formula, symmetry, case, expt., method, remark, maximum zone-center phonon frequency (no LO-TO splitting) [cm^-1]
zinc-blende CdSe, F-43m, on the lattice of CdS, "unstrained CdSe (zincblende, F-43m): zone-centre TO phonon 169 cm⁻¹ (300 K)", DFT (PBE), without LO-TO splitting, 197
monoclinic SbBO3, "P2_1/m, #11", -, -, MACE-MPA-0 (machine-learned potential), without LO-TO splitting, 1147
GaInAlN3, P4mm, -, -, PET-OMat-S (machine-learned potential), without LO-TO splitting, 733
orthorhombic Au2PbP2, "Cmcm, #63", -, -, DFT (PBE), without LO-TO splitting, 497
matlockite-type BaFCl, -, +0.8% (001) biaxial strain, -, DFT (PBE), without LO-TO splitting, 266
tetragonal K2PtBr4, "P4/mmm, #123", -, highest zone-centre phonon 232 cm⁻¹ (vibrational spectroscopy), DFT (PBEsol), without LO-TO splitting, 235
trigonal LiNiO6I, "P312, #149", -, -, DFT (PBE), without LO-TO splitting, 660
orthorhombic Pb5Ge2Si5, "Pmm2, #25", -, -, PET-MAD-S 1.6 (machine-learned potential), without LO-TO splitting, 412
trigonal ZnSiN2, "P3m1, #156", +2.4% (0001) biaxial strain, -, DFT (PBEsol), without LO-TO splitting, 972
tetragonal ordered Hf0.75Zr0.25Se2, "P-42m, #111", -, -, DFT (PBEsol), without LO-TO splitting, 235
tetragonal Ag2SnBr4Cl2, "I4/mmm, #139", -, -, DFT (PBEsol), without LO-TO splitting, 337
B2 ScRu, Pm-3m, at 4 GPa, -, DFT (PBE), without LO-TO splitting, 219
hexagonal WSiC2, "P6_3mc, #186", -1.5% (0001) biaxial strain, -, DFT (PBE), without LO-TO splitting, 793
rock-salt HfN, "Fm-3m, #225", -, -, DFT (PBE), without LO-TO splitting, 478
tetragonal WPt3, "I4/mmm, #139", -0.75% (001) biaxial strain, -, r2SCAN meta-GGA, without LO-TO splitting, 190
cubic SrTiO3, -, same cell size and shape as BaTiO3, "unstrained SrTiO3 (cubic perovskite, Pm-3m): highest zone-centre phonon 546 cm⁻¹ (earlier experimental reports)", MACE-MPA-0+D3(BJ) (machine-learned potential), without LO-TO splitting, 463